Simulation summary

GaPd2 (space group Pnma, #62) / DFT (PBEsol) / lattice constant b 4.045 Å / lattice constant c 7.778 Å; vs measured: a = 5.493, b = 4.064, c = 7.814 Å (diffraction, on the paper's own axes)
Os2Si3 (space group Pbcn, #60) / r2SCAN meta-GGA / lattice constant b 8.961 Å; vs measured: a = 11.094, b = 8.927, c = 5.551 Å (diffraction, on the paper's own axes)
Li2O6TeW (space group P21/c, #14) / DFT (PBEsol) / lattice constant b 12.939 Å / lattice constant c 8.498 Å / cell angle β 125.23 degrees
O6RbTe2Y (space group Pnma, #62) / r2SCAN meta-GGA / lattice constant b 6.054 Å / lattice constant c 8.685 Å; vs measured: a = 13.728, b = 6.041, c = 8.632 Å (298 K, diffraction, on the paper's own axes)
monoclinic CrO4Pb / DFT (PBEsol) / lattice constant b 7.418 Å / lattice constant c 8.680 Å / cell angle β 126.84 degrees; vs measured: b = 7.434 Å (290 K, time-of-flight neutron powder diffraction, on the paper's own axes)
Li2SO4·H2O (space group P21) / r2SCAN meta-GGA / lattice constant b 4.821 Å / lattice constant c 8.138 Å / cell angle β 106.98 degrees; vs measured: a = 5.448, b = 4.834, c = 8.141 Å (single crystal, 90 K, single-crystal X-ray diffraction, on the paper's own axes)